rock-salt AgF in Fm-3m
functional: r2SCAN+D3
remark: without LO-TO splitting
highest Γ-point phonon frequency: 202 cm⁻¹
lab value: zone-centre TO phonon 5.1 THz (NaCl structure)

TlAsS$_2$ in P2$_1$/c, no. 14
functional: SCAN
average volume per atom: 26.7 Å^3/atom
lab value: volume 25.76 Å³/atom (diffraction)